[HSE06 (partly with r2SCAN force constants) + T-matrix and Boltzmann transport] ZnInGaO4 in R3m, V on Zn's site, ordered model, charge +3, no free-carrier scattering, 1e20 defects/cm³, averaged over directions (remark: the same calculation in r2SCAN missed its lab check on dopants that give free carriers; the defect's scattering is probably a little low; the real, disordered material conducts heat much less well): κph at room temperature for a 20 nm phonon-boundary scattering length = 4.57 W/m-K, κph at room temperature for a 100 nm phonon-boundary scattering length = 7.20 W/m-K, κph at room temperature for a 1000 nm phonon-boundary scattering length = 11.6 W/m-K
[r2SCAN] Pu2C3-type yttrium sesquicarbide: a-axis length = 8.243 Å [experiment: a = 8.226 Å (polycrystal, powder X-ray diffraction)]